Calculated properties

| formula | space group | case | theory | remark | result | lab value |
|---|---|---|---|---|---|---|
| ordered ZnS₀.₂₅Se₀.₇₅ | I-42m | neutral Va_Se (site 2 of 2), 32-atom cell | N12 | - | calculated largest energy gap near the Fermi level 1.641 eV; calculated energy gap between occupied and unoccupied states 1.641 eV | - |
| Cs₄Cu₂SbBi | Amm2 | Zn_Cu, 25% Zn | B1WC | doubtful: a hybrid seldom loses a moment, so this one has probably kept a false state from its start | calculated largest energy gap near the Fermi level 0.837 eV; calculated energy gap between occupied and unoccupied states 0.000 eV; net magnetic moment of the simulation cell (spin only) 0.000 Bohr magnetons; highest spin moment of any atom 0.000 Bohr magnetons | - |
| Mg₃Nb₆O₁₁ | P-3m1 | Ba_Mg (6-fold site), 1 in 6 | evGW@r2SCAN | - | calculated largest energy gap near the Fermi level 1.572 eV; calculated energy gap between occupied and unoccupied states 1.572 eV | - |
| CaAl₂Se₄ | Cccm | In_Al, 1 in 12 | DD-r2SCANH | - | calculated largest energy gap near the Fermi level 4.238 eV; calculated energy gap between occupied and unoccupied states 4.238 eV | - |
| HgZn2STe2 | P3m1 | - | HSE | - | calculated largest energy gap near the Fermi level 0.482 eV; calculated energy gap between occupied and unoccupied states 0.482 eV | - |
| MgGeN₂ | I-42d | As_N, 1 in 20 | DSH | - | calculated largest energy gap near the Fermi level 3.483 eV; calculated energy gap between occupied and unoccupied states 3.483 eV | MgGeN2 (Pna21): band gap = 4.28 eV (film, optical transmittance) |
| Mg₂Nb₂O₇ | P-1 | neutral Mg_Nb (6-fold site), 44-atom cell | HSE | - | calculated largest energy gap near the Fermi level 2.263 eV; calculated energy gap between occupied and unoccupied states 2.263 eV; net magnetic moment of the simulation cell (spin only) 3 Bohr magnetons; highest spin moment of any atom 1.362 Bohr magnetons | - |
| ordered PbS₀.₄Se₀.₄Te₀.₂ | Cm | In_Pb (next to 3 S and 3 Se), 1 in 15 | optPBE-vdW | - | calculated largest energy gap near the Fermi level 0.535 eV; calculated energy gap between occupied and unoccupied states 0.000 eV | - |
| Zn₂PN₃ | Cmc2₁ | Co_P, 1 in 6 | DD-RSH-CAM | - | calculated largest energy gap near the Fermi level 3.137 eV; calculated energy gap between occupied and unoccupied states 3.137 eV | undoped Zn2PN3 (Cmc21): band gap = 3.7 eV (powder, diffuse reflectance) |
| hafnon (HfSiO₄) | - | Zn_Si, 1 in 8 | GGA-PBEsol | - | calculated largest energy gap near the Fermi level 5.066 eV; calculated energy gap between occupied and unoccupied states 0.049 eV | undoped HfSiO4 (amorphous): band gap = 6.0 eV |
| InS | Pnnm | Te substituting for In, 1 in 16 | r2SCAN+rVV10 | - | calculated largest energy gap near the Fermi level 1.007 eV; calculated energy gap between occupied and unoccupied states 0.000 eV | undoped InS (Pnnm): band gap = 1.9 eV (single crystal, 300 K, optical measurements) |
| monoclinic Y₂O₃ | - | - | HSE | - | calculated largest energy gap near the Fermi level 5.618 eV; calculated energy gap between occupied and unoccupied states 5.618 eV | Y2O3 (cubic, Ia-3): band gap = 5.6 eV |
| Ga2SeS | Cm | neutral Ga-on-Se antisite (site 2 of 3), 36-atom cell | HSE06+D3(BJ) | - | calculated largest energy gap near the Fermi level 1.075 eV; calculated energy gap between occupied and unoccupied states 0.000 eV | - |
| In3Al2P5 | C2 | Ga substituting for In (site 1 of 2), 16.7% Ga | HSE | - | calculated largest energy gap near the Fermi level 2.355 eV; calculated energy gap between occupied and unoccupied states 2.355 eV | In3Al2P5 (alloy, P63mc): band gap = 2.23 eV (nanostructure, 300 K, photoluminescence) |
| RbMg₄Sb₃ | P4/mmm | neutral Va_Rb, 32-atom cell | r²SCAN | - | calculated largest energy gap near the Fermi level 1.234 eV; calculated energy gap between occupied and unoccupied states 0.000 eV | - |
| Ga7AlAs8 | P3m1 | - | HSE | - | calculated largest energy gap near the Fermi level 1.447 eV; calculated energy gap between occupied and unoccupied states 1.447 eV | - |